DFT results

- InGaAsN (space group Pmc2₁): PBEsol average volume per atom 18.5 A^3/atom
- Sc₂GaAlO₆ (space group R3): MACE-MPA-0+D3(BJ) (machine-learned potential) average volume per atom 10.3 A^3/atom
- Hf2TiC3 (space group P-3m1): PBEsol average volume per atom 11.5 A^3/atom
- Al₃InP₃As (space group Amm2): GFN1-xTB (tight binding) average volume per atom 22.6 A^3/atom
- SnGeSi₂O₈ (space group P1): MACE-MPA-0+D3(BJ) (machine-learned potential) average volume per atom 15.3 A^3/atom
- tungsten mononitride (space group P6₃mc): PET-OMAD-S (machine-learned potential) average volume per atom 11.5 A^3/atom [observed: WN (P-6m2): volume 10.23 Å³/atom (diffraction)]
- BaCaTi₂O₆ (space group P4/mmm): PBEsol average volume per atom 12.0 A^3/atom
- Sc₂PBrCl₂ (space group P4/mmm): PET-MAD-S 1.6 (machine-learned potential) average volume per atom 24.0 A^3/atom
- ordered InP₀.₂₅Sb₀.₇₅ (space group Cm): PBEsol average volume per atom 32.1 A^3/atom
- Sn₄Si₄C₅Ge₃ (space group Pm): r2SCAN average volume per atom 17.0 A^3/atom
- NiO (space group P42/mmc): PET-OMAD-S (machine-learned potential) average volume per atom 9.5 A^3/atom [observed: NiO (Fm-3m): volume 9.08 Å³/atom (diffraction)]
- Ga₃Sb₂P (space group Cm): r2SCAN average volume per atom 25.7 A^3/atom
- NbWMo (space group Fmm2): PET-OMat-S (machine-learned potential) average volume per atom 16.7 A^3/atom
- ordered Hf₀.₅Zr₀.₅S₂ (space group C2/m): r2SCAN+D3(BJ) average volume per atom 22.4 A^3/atom
- TaVP₂ (space group Imm2): PBE average volume per atom 14.7 A^3/atom
- tetragonal perovskite strontium stannate: PBE average volume per atom 13.7 A^3/atom [observed: SrSnO3 (Pnma): volume 13.07 Å³/atom (diffraction)]